Crystal  Symmetry  Case  Functional  Remark  Mean atomic volume [Å³ per atom]  experimental value
AsGa$_4$NP$_2$  P$\bar{4}$m2, no. 115  -  GFN1-xTB (tight binding)  -  20  -
Al$_2$Ir$_6$Zn$_3$Zr  Immm, no. 71  (100)-plane biaxial strain: +0.75%  HSE06  -  14  -
Cu$_2$LaMg  Fm$\bar{3}$m, no. 225  -  optB88-vdW  -  20  -
Mo$_4$TaW  Cmmm, no. 65  (010)-plane biaxial strain: -3%  PET-OMat-S (machine-learned potential)  -  16  -
LiZr$_3$  P6$_3$/mmc, no. 194  -  SG4  -  21  -
H$_6$Li$_2$MgZn  R3, no. 146  at a pressure of 3 GPa  rev-vdW-DF2  -  9  -
Cd$_5$Cu  P$\bar{3}$m1, no. 164  -  r2SCAN+SOC  -  20  -
CdCsCuS$_2$  Cmme, no. 67  -  HSE06  -  28  -
C$_2$Sc$_3$  P$\bar{3}$m1, no. 164  -  PET-MAD-S 1.6 (machine-learned potential)  doubtful: it relaxed to a cell whose proportions differ from the given one's by over 8%  15  -
B$_4$InN$_3$P$_2$  Cm, no. 8  -  PBEsol  -  10  -
Ca₂NaRbAsSb  P4mm, tetragonal  -  PET-OMAD-S (machine-learned potential)  -  35  -
AgLa$_2$  P4/mmm, no. 123  -  HSE06  -  32  -
Mo$_3$Nb$_5$  P4/mmm, no. 123  at a pressure of 1.5 GPa  mBEEF  -  16  -
STeV  R$\bar{3}$m, no. 166  -  r2SCAN+D3(BJ)  -  22  -
AlCa$_2$Ir$_2$Si  P4mm, no. 99  -  revTPSS  -  21  -
Bi$_2$In$_4$PSb  I$\bar{4}$, no. 82  -  HSEsol  -  33  -
NaCl-type SSc  -  +3.6% uniaxial strain parallel to [110]  HSEsol  -  17  unstrained SSc (Fm-3m): volume 17.23 Å³/atom (diffraction)
AgZnGe  F-43m  -  rev-vdW-DF2  -  20  -
YAgSSe  Cmm2  -  vdW-DF-cx  -  22  -
InSc  P4/mmm  -  SCAN  -  22  -
HSbSr  P2$_1$/m, no. 11  -  PBEsol  -  25  -
rhombohedral Sb  -  (10$\bar{1}$0)-plane biaxial strain: -3%  PBEsol  -  29  unstrained Sb (R-3m): volume 30.21 Å³/atom (299 K, diffraction)
BaSr7Ge16  Pm  -  PBEsol  -  26  -
As$_3$La$_4$Sb  Cmmm, no. 65  -  PET-OMAD-S (machine-learned potential)  -  30  -